DFT results

## tantalum carbide (TaC) (P63/mmc)
PET-MAD-S 1.6 (machine-learned potential) results
cell volume per atom: 13.0 Å³/atom
expt.: TaC (Fm-3m): volume 11.04 Å³/atom (diffraction)

## SnSi7C8 (P3m1), -3% uniaxial deformation along [11-20]
GFN1-xTB (tight binding) results
cell volume per atom: 11.3 Å³/atom

## Mn-Fe-Ga compound MnFeGa2 (P4/mmm)
PET-OMat-S (machine-learned potential) results
cell volume per atom: 13.1 Å³/atom

## In3Ga2P5 (I-4m2), +2.4% uniaxial strain along [100]
DFT (PBE) results
cell volume per atom: 24.4 Å³/atom

## Ba-Sr-Ca-Sn compound BaSrCa2Sn2 (Pmn21)
DFT (PBEsol) results
cell volume per atom: 35.2 Å³/atom

## TaReSi (Ima2), +1% biaxial strain in the (100) plane
r2SCAN meta-GGA results
cell volume per atom: 15.0 Å³/atom

## zinc tin nitride (ZnSnN2) (Ima2)
r2SCAN meta-GGA results
cell volume per atom: 16.9 Å³/atom

## diplatinum silicide (Pt2Si) (P63/mmc), external pressure of 12 GPa
r2SCAN+rVV10 results
cell volume per atom: 14.0 Å³/atom
expt.: Pt2Si (I4/mmm) at ambient pressure: volume 15.49 Å³/atom (diffraction)

## MgZnO2 (P3m1), at 10 GPa
DFT (PBE) results
cell volume per atom: 11.4 Å³/atom

## GaAl2PAs2 (Imm2)
GFN1-xTB (tight binding) results
cell volume per atom: 22.1 Å³/atom

## ferroelectric lithium niobate
DFT (PBEsol) results
cell volume per atom: 10.5 Å³/atom
expt.: volume 10.62 Å³/atom (293 K, diffraction)

## NaBiRu2O6 (P4/mmm)
vdW-DF2 results
cell volume per atom: 13.1 Å³/atom